{"compound": "Zr5TaGe4", "space_group": "P4/m", "method": "SevenNet-l3i5 (machine-learned potential)", "volume [Å^3/atom]": 19.3}
{"compound": "beta-lithium alanate", "method": "HSE06", "volume [Å^3/atom]": 8.8, "experimental value": "LiAlH4 (P21/c): volume = 11.47 Å³/atom (diffraction)"}
{"compound": "Al3Pt2", "space_group": "P-3m1", "method": "PBEsol", "volume [Å^3/atom]": 15.9}
{"compound": "Ca3In4O9", "space_group": "R32", "method": "HSE06", "volume [Å^3/atom]": 13.8}